Task: estimate the PBE result for PbSO₄ (Cmcm).
Answer: theoretical band gap 3.4 eV

Q: What does HSE06 give for bixbyite Al₂O₃?
A: The theoretical band gap is 7.4 eV.
As measured, Al2O3 (corundum (alpha), R-3c) has an optical gap of 8.8 eV (300 K, optical spectroscopy).